{"formula": "Sr4Se2BrCl3", "sg": "#8", "xc": "optB88-vdW", "remark": "doubtful", "hole mass (harmonic mean over directions) [m_e]": 0.972}
{"formula": "SrAl3Si", "sg": "#107", "xc": "PBEsol+D3(BJ)", "theoretical band gap [eV]": 0.00}
{"formula": "BaMg4Sn2Si", "sg": "#123", "case": "at the lattice parameters of BaMg4Ge2Si", "xc": "PET-MAD-S 1.6 (machine-learned potential)", "lowest optical phonon at the zone centre (negative if imaginary) [cm⁻¹]": 66.23}
{"formula": "CdZn3S3Se", "sg": "#160", "xc": "r²SCAN+D3(BJ)-ATM", "hole mass (harmonic mean over directions) [m_e]": 0.427}
{"formula": "Ga6N2P3As", "sg": "P3m1", "case": "+3% biaxial strain in the (0001) plane", "xc": "r²SCAN", "lowest optical phonon at the zone centre (negative if imaginary) [cm⁻¹]": 47.15}
{"formula": "SrNb2Si2C", "sg": "#123", "xc": "MACE-MPA-0 (machine-learned potential)", "lowest optical phonon at the zone centre (negative if imaginary) [cm⁻¹]": 82.92}
{"formula": "In3AlNSb3", "sg": "#8", "xc": "LDA", "density of states within about 0.2 eV of the Fermi level [states/eV per atom]": 0.331}
{"formula": "YNi2Al", "sg": "#123", "xc": "r²SCAN", "resistivity times mean free path, ρλ (in the basal plane) [10⁻¹⁶ Ω m²]": 9.555, "resistivity times mean free path, ρλ (along c) [10⁻¹⁶ Ω m²]": 8.523}
{"formula": "Al2B2AsP3", "sg": "#6", "xc": "HSE", "volume [Å³/atom]": 16.2}
{"formula": "Zr2TiPt3GeSi2", "sg": "#44", "case": "[010], [001] shear strain component = +1.5%", "xc": "vdW-DF-C09", "theoretical band gap [eV]": 1.15}
{"formula": "Ba2CaSeO6", "sg": "Fm-3m", "xc": "r²SCAN", "lowest optical phonon at the zone centre (negative if imaginary) [cm⁻¹]": 118.6, "mean lattice thermal conductivity at 300 K [W/(m K)]": 7.034, "mean lattice thermal conductivity at 300 K with a single isotope of each element [W/(m K)]": 7.141}
{"formula": "HfSi3CGe3", "sg": "#160", "xc": "r²SCAN", "remark": "without LO-TO splitting", "highest zone-center phonon [cm-1]": 688}
{"formula": "SrAg2Te2", "sg": "#164", "xc": "HISS+SOC", "volume [Å³/atom]": 29.6}
{"formula": "L12 CrPt3", "case": "-1.5% (001) biaxial strain", "xc": "GGA-PBEsol", "volume [Å³/atom]": 14.2, "expt.": "unstrained CrPt3 (Pm-3m): volume = 14.52 Å³/atom (diffraction)"}
{"formula": "SrSi", "sg": "#166", "xc": "GGA-PBEsol", "resistivity at 300 K [μΩ cm]": 19.3}
{"formula": "BaNa2HfSe3S", "sg": "#8", "xc": "r²SCAN", "remark": "without LO-TO splitting", "highest zone-center phonon [cm-1]": 357}